Simulation summary

* ordered Hg₀.₅Mg₀.₅Se (P3m1, trigonal), P3m1 order with 38% unlike pairs: HSE06@PBE calculated band-gap energy 0.89 eV
* IrRh₂ (P3̄m1, trigonal), -1.6% biaxial strain in the (0001) plane: GGA-PBE lattice strain Δd/d_0 of the (0001) planes 0.879 %
* TiRuO₃ (R3c, rhombohedral), at 2.5 GPa: PW91 atomic volume 10.3 Å³ per atom
* ZrTa₂C₂Si (P3̄m1, trigonal): RPBE+SOC average DOS within approximately ±0.2 eV of the Fermi level 0.586 states/eV per atom
* CsCl-type CaTl (Pm3̄m, cubic), +3.38% shear strain between [001] and [110]: PBE+D3(BJ) softest optical mode frequency at q = 0 (negative if unstable) 128.3 cm-1
* MnS₂ (Pa3̄, cubic), spins ferromagnetic: r²SCAN atomic volume 14.0 Å³ per atom
* Mo2SeS3, sheet, -0.8% biaxial strain in its plane: CHGNet 0.3.0 (machine-learned potential) strain-induced change in total energy 2.163 meV per atom, mean normal membrane stress (tension positive) -1.466 N/m
* PbSnSTe (Pmmn, orthorhombic), +2.4% uniaxial strain along [001]: r²SCAN (remark: doubtful: the gap is so narrow that the bands may be crossed or inverted) calculated E_g (direct) 0.077 eV
* LaOF (P4/nmm, tetragonal): GGA-PBEsol theoretical density 6.959 g cm⁻³, average nearest-neighbor distance 2.392 Å, lattice parameter a 3.608 Å, c-axis lattice parameter 6.376 Å, mean O-site bond distance (CN = 13) 2.841 Å [experiment: a = 4.08, c = 5.798 Å (γ (tetragonal), 298 K, powder X-ray diffraction); LaOF (CaF2 type, Fm-3m): density = 6 g/cm³ (X-ray density from lattice constants, X-ray diffraction)]
* AsCl₅ (P2₁/c, monoclinic): PBE+D3(BJ) (remark: doubtful) atomic volume 29.8 Å³ per atom
* NaH₂N (P4₂/ncm, tetragonal): MACE-MPA-0+D3(BJ) (machine-learned potential) (remark: doubtful: it relaxed to a cell whose proportions differ from the given one's by over 8%) atomic volume 10.6 Å³ per atom [experiment: NaH2N (Fddd): volume = 11.79 Å³/atom (diffraction)]
* TiTaAlC (P6̄m2, hexagonal): LAK (remark: doubtful: it includes the strain energy of another functional's geometry) formation energy from the elements -0.71 eV/atom
* ZnSnN₂ (Cm, monoclinic): r²SCAN ΔE relative to the Pna21 configuration 120.9 meV per atom
* NaHTeO₄ (P2₁/c, monoclinic): GGA-PBE formation energy from the elements -1.10 eV/atom
* MgCo3Ni3Sn6 (Cmm2), -1.6% biaxial strain in the (001) plane: PET-OMat-S (machine-learned potential) strain-induced change in total energy 5.878 meV per atom, average in-plane stress (σ_xx + σ_yy)/2 (tensile > 0) -3.764 GPa
* TaMoN (P4/nmm), -1.5% biaxial strain in the (110) plane: r²SCAN lattice parameter a 3.070 Å, c-axis lattice parameter 7.718 Å, theoretical density 13.28 g cm⁻³, average nearest-neighbor distance 2.168 Å, minimum distance from Ta to its nearest neighbors 2.172 Å, distance from tantalum to the furthest atom in its first coordination sphere 2.233 Å [experiment: unstrained TaMoN (P4/nmm): a = 3.081, c = 7.8 Å (diffraction)]
* hexagonal Gd₂O₃ (P3̄m1, trigonal): CHGNet 0.3.0 (machine-learned potential) single-crystal elastic constant C44 58.84 GPa, ν_VRH 0.369, longitudinal wave speed c_L in a polycrystal 4.993 km s⁻¹, polycrystalline transverse sound velocity 2.273 km s⁻¹, Debye temperature (elastic) 312.8 K [experiment: Gd2O3 (C2/m): Debye temperature = 362 K (polycrystal, from elastic constants, sonic resonance); Gd2O3 (cubic, Ia-3): Poisson's ratio = 0.276 (293 K)]
* Sr₂MoReO₆ (Fm3̄m, cubic): vdW-DF-C09 average DOS within approximately ±0.2 eV of the Fermi level 0.340 states/eV per atom
* ordered Zr₀.₅Ti₀.₅Se₂ (I4̄m2, tetragonal), +1.5% biaxial strain in the (001) plane: LDA (remark: doubtful) average DOS within approximately ±0.2 eV of the Fermi level 0.258 states/eV per atom
* KHgCl3 (Pm-3m), at 0.5 GPa: GGA-PBE average DOS within approximately ±0.2 eV of the Fermi level 0.077 states/eV per atom
* FeCoPdNi (Pmmm, orthorhombic), -1% uniaxial strain along [100]: GGA-PBEsol lattice parameter a 3.523 Å, lattice parameter b 3.602 Å, c-axis lattice parameter 3.701 Å, theoretical density 9.894 g cm⁻³, average nearest-neighbor distance 2.519 Å, minimum distance from Fe to its nearest neighbors 2.519 Å
* monoclinic GaAlO₃ (C2/m, monoclinic), +0.8% uniaxial strain along [100]: GGA-PBE calculated band-gap energy 3.40 eV [experiment: GaAlO3 (alloy, R-3c): band gap = 6.45 eV (film, XPS energy-loss onset)]
* Nb3AsP2 (Fdd2): GGA-PBEsol atomic volume 16.1 Å³ per atom
* CoWP (Pnma, orthorhombic), -1.5% biaxial strain in the (001) plane: GGA-PBE average DOS within approximately ±0.4 eV of the Fermi level 0.647 states/eV per atom, strain-induced change in total energy 8.117 meV per atom, average in-plane stress (σ_xx + σ_yy)/2 (tensile > 0) -7.039 GPa